DFT results

crystal & space group & system & method & remark & result & expt. \\
\hline
HfNbCN & R3m & - & r2SCAN meta-GGA & - & mass density 10.76 g/cm3; average nearest-neighbour interatomic distance 2.239 angstrom; lattice parameter a 3.182 angstrom; lattice constant c 15.71 angstrom; average of the 6 shortest interatomic distances from the Nb site 2.254 angstrom & - \\
GdFe9Ge2 & I41/amd & - & PBE+U & - & average volume per atom 13.5 A^3/atom & - \\
Ba2FeNbO6 & P4/mmm & Amm2 starting geometry & DFT (PBEsol) & - & calculated E_gap 0.00 eV & - \\
Hf2GeSiO8 & Cmm2 & - & DFT (PBE) & - & calculated lowest direct band-gap energy E_dir 2.661 eV & - \\
Ba2SnTiO6 & Fm-3m & biaxially strained by +2% in the (001) plane & vdW-DF-C09 & - & strain energy per atom 10.72 meV atom⁻¹; avg. in-plane stress (+ = tension) 6.127 GPa & - \\
Ti3V2N5 & Immm & uniaxial [100] strain of -1.5% & r2SCAN meta-GGA & - & longest V–neighbour distance in the first coordination sphere 2.099 angstrom; average Poisson strain 0.405 % & - \\
SiO2 & Pna21 & - & PET-MAD-S 1.6 (machine-learned potential) & - & average volume per atom 14.6 A^3/atom & SiO2 (P3221): volume = 13.03 Å³/atom (diffraction) \\
WMo3SeTe7 & P3m1 & biaxially strained by +1.5% in the (0001) plane & r²SCAN+rVV10 & - & lattice parameter a 3.561 angstrom; lattice constant c 27.93 angstrom; mass density 7.818 g/cm3; average nearest-neighbour interatomic distance 2.702 angstrom; min. Te–1NN distance 2.723 angstrom; longest Te–neighbour distance in the first coordination sphere 2.734 angstrom & - \\
SnSiO4 & Cmmm & +1.5% biaxial strain in the (010) plane & GW (G0W0 from LDA) & - & calculated lowest direct band-gap energy E_dir 3.798 eV & - \\
V4InO10 & C2/m & - & r2SCAN meta-GGA & - & magnetic moment 0.07 μ_B/atom & - \\
Mg2GeO4 & P-3m1 & - & rigid-ion Morse (force field) & - & elastic modulus C44 53.79 GPa & - \\
WNb2CN2 & Immm & - & DFT (PBEsol) & - & N(E) within ~0.2 eV of EF 0.492 states/eV per atom & - \\
SnMoS4 & P-6m2 & - & optB88-vdW & - & ΔEf -0.68 eV per atom & - \\
Au3NiCu4Sn4 & Amm2 & - & SevenNet-l3i5 (machine-learned potential) & without LO-TO splitting & highest optical phonon frequency at Γ 204 cm^-1 & - \\
K4SnS4 & P-43m & - & PET-MAD-S 1.6 (machine-learned potential) & - & average volume per atom 30.4 A^3/atom & - \\
alpha-BeCl2 & Ibam & uniaxial [001] strain of +3% & r²SCAN+D3(BJ) & - & average volume per atom 22.0 A^3/atom & unstrained BeCl2 (Ibam): volume = 22.58 Å³/atom (diffraction) \\